U3HgRb2S8 in Cm
functional: r2SCAN+rVV10
formation enthalpy: -1.4 eV/atom

IrCo5Fe2 in I4/mmm
functional: r²SCAN
formation enthalpy: -0.1 eV/atom

Ga4RuSc5 in P4/mmm
functional: r²SCAN
formation enthalpy: -0.7 eV/atom

CaYCuTeS2 in Cmcm
functional: r²SCAN
formation enthalpy: -1.7 eV/atom

Bi2CdFr4 in R-3m
functional: r2SCAN+rVV10
formation enthalpy: -0.5 eV/atom

NbBS in P-3m1
functional: r2SCAN+rVV10
formation enthalpy: -1.1 eV/atom

In5CuPtSr in Imm2
functional: r²SCAN
formation enthalpy: -0.4 eV/atom

AgBaP in P213
functional: r2SCAN+rVV10
formation enthalpy: -0.8 eV/atom

CaZn2Sn2 in P4/nmm
functional: r²SCAN
formation enthalpy: -0.3 eV/atom

In2SrTlBr5 in Cmc21
functional: r2SCAN+rVV10
formation enthalpy: -1.3 eV/atom

magnesium aluminium oxide in Imma
functional: r²SCAN
formation enthalpy: -3.2 eV/atom
experimental value: MgAl2O4 (Fd-3m): formation enthalpy -2299 kJ/mol (298 K, NIST-JANAF thermochemical tables)

K6H2I3Br in C2/m
functional: r2SCAN+rVV10
formation enthalpy: -1.2 eV/atom

Ti4Mo2In3C3 in C2/c
functional: r²SCAN
formation enthalpy: -0.6 eV/atom

PuCe2O4Se in P4/mmm
functional: r2SCAN+U
formation enthalpy: -3.5 eV/atom

Bi12Pt4Ca in Im-3
functional: r2SCAN+rVV10
formation enthalpy: -0.2 eV/atom

Ba2Sr6Ni in Fm-3m
functional: r²SCAN
formation enthalpy: 0.0 eV/atom